PET-OMat-S (machine-learned potential) predicts that MgCd₃Se₂Te₂ [No. 156] has a lowest optical phonon at the zone centre (negative if imaginary) of 15.85 cm⁻¹.

PET-OMat-S (machine-learned potential) gives HfTi₂V₂N₅ [No. 166] a lowest optical phonon at the zone centre (negative if imaginary) of 95.07 cm⁻¹.

PET-OMat-S+D3(BJ) (machine-learned potential) predicts that Pb₃ZrTi₂O₉ [No. 25] (under biaxial strain of -1.5% in the (100) plane) has a volume of 13 Å³/atom.

DFT-PBEsol gives HgMgSe₂ [No. 156] an energy of formation of -0.7 eV/atom.

DFT-PBEsol gives Pb2ZrTiO6 [P4/mmm] (on the lattice of Ba2ZrTiO6) a mean distance to the nearest neighbour of 2.159 Å and a mean distance from the Pb site to its 12 nearest neighbours of 2.887 Å.

DFT (LDA) predicts that C [R-3m] (+0.8% biaxial strain in the (0001) plane) (remark: without LO-TO splitting) has a top optical phonon of 1566 cm-1. In experiments on unstrained C (diamond, Fd-3m), the highest zone-centre phonon is 1333 cm⁻¹ (single crystal, confocal micro-Raman).

DFT-r2SCAN predicts that Cd₃STe₂ [No. 8] has a lattice constant a of 19.43 Å, a lattice constant b of 4.483 Å, a lattice constant c of 8.987 Å, a density of 5.448 g/cm³, a mean distance to the nearest neighbour of 2.669 Å and a β of the conventional cell of 103.4 °.

r2SCAN+rVV10 predicts that GeS [No. 186] (remark: doubtful: it relaxed to a cell whose proportions differ from the given one's by over 8%; without LO-TO splitting) has a top optical phonon of 380 cm-1.

SevenNet-0 (machine-learned potential) predicts that SnSb [F-43m] has an energy relative to the P6/mmm structure of -62.67 meV/atom.

DFT-r2SCAN gives CaPbZr₂S₆ [No. 25] (remark: doubtful: it relaxed to a cell whose proportions differ from the given one's by over 8%) a mean electron mass of 0.45 m_e.

DFT-PBEsol predicts that TaW [P3m1] has a density of states within about 0.2 eV of the Fermi level of 0.848 states/eV per atom.

DFT-PBE gives Sn₄Ge₃Si₃ [No. 44] (under uniaxial strain of +0.75% in the [001] direction) a volume of 28 Å³/atom.

PBE+U predicts that NaSrMnO3 [Cmce] has a net moment of 0.7 μB/atom.

SevenNet-l3i5 (machine-learned potential) predicts that PbCaW₂S₆ [No. 123] has a lowest optical phonon at the zone centre (negative if imaginary) of -119.9 cm⁻¹.

HSE06@PBE gives W₂S₃Se [No. 10] a calculated smallest direct gap of 1.946 eV.

MACE-MPA-0 (machine-learned potential) gives RuNi₃Si₈ [No. 65] (under biaxial strain of -0.5% in the (001) plane) a volume of 14 Å³/atom.